First-principles data

compound & symmetry & case & method & result & experimental value \\
\hline
ordered In$_{0.5}$Ga$_{1.5}$O$_{3}$ & No. 8 & biaxially strained by +1.5% in the (001) plane & HSE06@PBE & calculated energy band gap 3.09 eV & In0.5Ga1.5O3 (alloy): band gap = 4.55 eV (film) \\
Cu$_{3}$Ba$_{2}$LuO$_{6}$ & No. 123 & - & PET-MAD-S 1.6 (machine-learned potential) & V/N 14.6 Å³/atom & volume = 14.55 Å³/atom (diffraction) \\
PbSrAsBr & No. 25 & - & PBE+D3(BJ) & calculated smallest direct gap 1.108 eV & - \\
zinc-blende MgS & - & - & GW (G0W0@PBE) & calculated smallest direct gap 5.138 eV & - \\
Al$_{2}$GaB$_{3}$Sb$_{6}$ & No. 156 & - & r2SCAN & ρ$_{calc}$ 5.228 g/cm^3; ⟨d$_{NN}$⟩ 2.407 angstrom; cell parameter a 4.004 angstrom; cell parameter along the c axis 20.29 angstrom & - \\
CaAl2SnO6 & R-3 & at 3 GPa & PBEsol & low-frequency dielectric constant 8.8 & - \\
Pb$_{7}$GeO$_{8}$ & No. 8 & biaxially strained by -1% in the (001) plane & PBE & calculated energy band gap 1.03 eV & - \\
VSn$_{2}$Se$_{6}$ & - & 2D slab, strained +1.5% along both in-plane axes & PBE & ⟨d$_{NN}$⟩ 2.610 angstrom; thickness between the outermost atoms 3.254 angstrom; shortest bond length from Se to its first coordination sphere 2.502 angstrom; longest Se–neighbour distance in the first coordination sphere 2.805 angstrom & - \\